First-principles data

Hg3Zn4S7 in I-4m2, neutral S vacancy (site 3 of 4), 28-atom cell, from the pure elements | DFT (r2SCAN) | defect formation energy 1.97 eV
A15 Nb3Ge, Na-for-Nb substitution, 1 in 24 | DFT (r2SCAN) | energy of substitution 2.15 eV
Li3IrO4 in P-1 | DFT (r2SCAN) | maximum site-projected spin moment 0.908 μ_B
Sc4Pd4SnPb in P4/m, no. 83 | SCAN+rVV10 (remark: doubtful: it includes the strain energy of another functional's geometry) | formation energy from the elements -0.96 eV per atom
YZn2Ga in P63/mmc | DFT (PBEsol) (remark: without LO-TO splitting) | highest Γ-point phonon frequency 202 1/cm
Hf2RuPdBi2 in I-42d, no. 122 | DFT (PBEsol) | length of lattice vector a 6.385 Å | cell length c 12.72 Å | density 12.59 g cm⁻³ | average nearest-neighbor distance 2.744 Å | min. internuclear distance 2.729 Å
BaGeP2 in I-42d, no. 122, (110) face, 15.2 Å film | HISS | calculated bandgap energy 1.73 eV
Na3CoO2 in P42/mnm, no. 136 | HISS | magnetic moment 0.33 μB per atom
stannite-type Cu2ZnGeTe4, Hf-for-Zn substitution, 1 in 4 | r2SCAN+rVV10 | calculated E_gap (HOMO-LUMO) 0.000 eV
Ti2RhSi2 in P4/mbm, no. 127, Ge-for-Si substitution, 1 in 12 | DFT (PBEsol) | energy of substitution 0.56 eV
Mo2SSeTe2 in C2/m, no. 12, nanosheet, 2 layers | rev-vdW-DF2 | conduction band minimum below the vacuum level 3.72 eV
AgGaS2 in Pmn21, no. 31, (100) face, 3.9 Å film | DFT (PBEsol) | ionization potential 5.58 eV
FePd2Zn in P4/mmm, (110) surface, 3.9 Å film | WC (remark: doubtful: it includes the strain energy of another functional's geometry) | specific surface energy 2.01 J/m^2
HfP2O6F2 in P-3m1, no. 164, nanosheet, 1 layer | MGGAC | conduction band minimum below the vacuum level 2.78 eV
In2Ga2STe3 in R3m, no. 160 | AM05 | DOS within ~0.2 eV of EF 0.348 states/eV per atom
TaRhP in Pnma, no. 62 | rev-vdW-DF2 | DOS within ~0.4 eV of EF 0.580 states/eV per atom
NbVS6 in P-1 | r2SCAN+D3(BJ) | calculated bandgap energy 0.26 eV
Y5PtZn4 in P4/mmm, no. 123, (101) face, 13.8 Å film | hybrid DFT (HSE06) (remark: doubtful: it includes the strain energy of another functional's geometry) | specific surface energy 1.30 J/m^2
Y3Au2Al7 in R-3m, no. 166 | DFT-LDA | DOS within ~0.4 eV of EF 0.384 states/eV per atom
Ru2Co in P-6m2, no. 187 | DFT (PBEsol) | cell volume per atom 12.4 A^3/atom
Au3Cu12Zn10Ag2 in C2/m, no. 12, close pair | DFT (r2SCAN) (remark: doubtful) | DOS within ~0.4 eV of EF 0.301 states/eV per atom | E(pair) − E(isolated defects) 0.040 eV
NbSe2Cl2 in P-1, no. 2 | rev-vdW-DF2 | cell volume per atom 23.5 A^3/atom [experiment: volume = 23.68 Å³/atom (diffraction)]
Y2ScCu3 in P4/mmm, no. 123, neutral vacant Y site, 24-atom cell | hybrid DFT (HSE06) | DOS within ~0.4 eV of EF 0.632 states/eV per atom
ZrTiPd in P4/mmm, no. 123 | hybrid DFT (HSE06) | DOS within ~0.2 eV of EF 0.563 states/eV per atom
MgV2O6 in C2/m, neutral Mg interstitial, 27-atom cell | DFT (r2SCAN) (remark: doubtful: the result may have an error that comes from the set-up or the analysis) | maximum site-projected spin moment 0.711 μ_B
Mg2Zn3S4Te in R3m, no. 160, (11-20) face, 7.9 Å film | HSE12+SOC | calculated Eg^dir 3.225 eV
Ti2V2C3 in C2/m, no. 12, (010) face, 7.5 Å film | DFT (PBEsol) | average nearest-neighbor distance 1.978 Å | slab thickness d between the centres of the outermost atoms 6.010 Å | min. internuclear distance 1.903 Å
V3Cr4 in R3m, (11-20) surface, 4.0 Å film | hybrid DFT (HSE06) | DOS within ~0.2 eV of EF 0.913 states/eV per atom
C40 TaGe2 in P6422, (0001) surface, 9.0 Å film | DFT (r2SCAN) | E_vac − EF 4.45 eV
SnSi2Ge3 in Pm, no. 6 | TASK | calculated widest DOS gap near the Fermi level EF 0.727 eV | calculated E_gap (HOMO-LUMO) 0.727 eV
NbMoS2Se2 in P-1, no. 2, neutral antisite Se on the S sublattice (next to 2 Mo and 1 Nb), 24-atom cell | r2SCAN+rVV10 | DOS within ~0.4 eV of EF 0.500 states/eV per atom
Ba4Rh2AuZn in P-6m2, no. 187, (11-20) face, 4.5 Å film | DFT (r2SCAN) | average nearest-neighbor distance 2.764 Å | slab thickness d between the centres of the outermost atoms 3.402 Å | min. internuclear distance 2.488 Å